Crystal & Symmetry & System & Method & Remark & Result & experimental value \\
\hline
anatase TiO$_{2}$:La (2 La replacing Ti, 1 O vacancy, 12-formula-unit cell) & - & most stable of the configurations tested, unstressed, P1 space group, axes in the ideal anatase setting with a ≤ b & DFT (LDA) & not checked against measurements; the anatase cell is partly reconstructed & length of lattice vector a 3.501 Å; b 3.620 Å; c lattice parameter 11.160 Å; formula unit volume V$_{fu}$ 35.03 Å³; maximum absolute deviation of the lattice angles α, β, γ from 90° 5.6 ° & - \\
ZB AlN:Mg,O (4.17% of cations replaced by Mg, 4.17% of anions by O) & - & cell and ions relaxed to zero stress, single Al$_{46}$Mg$_{2}$N$_{46}$O$_{2}$ SQS cell & DFT (LDA) & not checked against measurements & unit-cell dimension a 4.351 Å & - \\
wurtzite GaN with Sr on 8.33% of the cation sites and Ti on 8.33% of the cation sites & - & stress-free, one quasi-random Ga40Sr4Ti4N48 cell & DFT (LDA) & not checked against measurements & unit-cell dimension a 3.226 Å; c-axis lattice constant 5.194 Å & - \\
Ruddlesden-Popper Sr2ZrO4 & - & (001) film at 0% biaxial strain, space group P42/ncm, the ideal Ruddlesden-Popper cell's axes a ≤ b & DFT (LDA) & not checked against measurements & length of lattice vector a 4.106 Å; b 4.106 Å; c lattice parameter 12.280 Å; formula unit volume V$_{fu}$ 103.51 Å³; average cation–anion–cation bond angle between linked octahedra 169.2 ° & - \\
barium- and fluorine-doped TiO$_{2}$ anatase (1 Ba in place of titanium and 2 F in place of oxygen in 8 formula units) & - & lowest-energy configuration found, relaxed to zero stress, space group P$\bar{4}$2m, parent anatase axes with a ≤ b & DFT-PBEsol & not checked against measurements & length of lattice vector a 3.798 Å; b 3.798 Å; c lattice parameter 10.650 Å; formula unit volume V$_{fu}$ 38.41 Å³ & - \\
wurtzite AlN with In on 33.3% of the cation sites & - & stress-free, one quasi-random Al32In16N48 cell & DFT-PBEsol & not checked against measurements & unit-cell dimension a 3.246 Å; c-axis lattice constant 5.236 Å & - \\
AlN (wurtzite), Zn content 8.33% and Zr content 8.33% of cation sites & - & (0001) film, +3% biaxial strain, one Al$_{40}$Zn$_{4}$Zr$_{4}$N$_{48}$ SQS & DFT (LDA) & not checked against measurements & unit-cell dimension a 3.241 Å; c-axis lattice constant 4.843 Å & - \\
wurtzite GaN doped with 8.33% Nd on the cation sites & - & cell and ions relaxed to zero stress, single Ga$_{44}$Nd$_{4}$N$_{48}$ SQS cell & DFT (LDA) & not checked against measurements & unit-cell dimension a 3.217 Å; c-axis lattice constant 5.196 Å & - \\
RuAl & Pm-3m & under a constant hydrostatic tension of 2 GPa & DFT (r2SCAN) & - & length of lattice vector a 2.990 Å & RuAl (Pm-3m) at ambient pressure: a = 2.992 Å (quoted from Fleischer et al.) \\
perovskite cell of 8 SrTiO$_{3}$ units with co-substitution of 1 Ti by In and 1 O by F & - & zero-stress geometry in P1, lowest-energy atomic arrangement found, axes chosen so that a$_{pc}$ ≤ b$_{pc}$ ≤ c$_{pc}$ & r2SCAN+rVV10 & not checked against measurements & length of lattice vector a 3.925 Å; b 3.925 Å; c lattice parameter 3.943 Å; formula unit volume V$_{fu}$ 60.75 Å³; average cation–anion–cation bond angle between linked octahedra 167.1 °; maximum absolute deviation of the lattice angles α, β, γ from 90° 0.2 ° & - \\
planar-constrained hexagonal h-AlN with 16.7% of the cations replaced by Y & - & epitaxially strained to the (0001) plane of the wurtzite phase at +1% biaxial strain, single Al$_{40}$Y$_{8}$N$_{48}$ SQS & DFT (r2SCAN) & not checked against measurements & unit-cell dimension a 3.260 Å; c-axis lattice constant 4.618 Å & - \\
khatyrkite (copper dialuminide) & - & - & DFT (r2SCAN) & - & length of lattice vector a 6.0014 Å; c lattice constant 4.7997 Å & a = 6.07, c = 4.89 Å (khatyrkite, X-ray diffraction) \\
wurtzite GaN with Y on 50% of the cation sites & - & stress-free, one quasi-random Ga24Y24N48 cell & DFT (LDA) & not checked against measurements & unit-cell dimension a 3.535 Å; c-axis lattice constant 5.132 Å & - \\
cubic rocksalt (B1) Al$_{0.75}$Sc$_{0.25}$N with 8.33% gadolinium substitution on the cation sublattice & - & cell and ions relaxed to zero stress, single Al$_{32}$Sc$_{12}$Gd$_{4}$N$_{48}$ SQS cell & DFT-PBEsol & not checked against measurements & unit-cell dimension a 4.270 Å & - \\
GaN (wurtzite), Zn content 16.7% and Hf content 16.7% of cation sites & - & cell and ions relaxed to zero stress, single Ga$_{32}$Zn$_{8}$Hf$_{8}$N$_{48}$ SQS cell & r2SCAN+rVV10 & not checked against measurements & unit-cell dimension a 3.259 Å; c-axis lattice constant 5.213 Å & - \\
wurtzite Al$_{0.67}$Sc$_{0.33}$N doped with 12.5% Lu on the cation sites & - & cell and ions relaxed to zero stress, single Al$_{26}$Sc$_{16}$Lu$_{6}$N$_{48}$ SQS cell & r2SCAN+rVV10 & not checked against measurements & unit-cell dimension a 3.357 Å; c-axis lattice constant 4.968 Å & - \\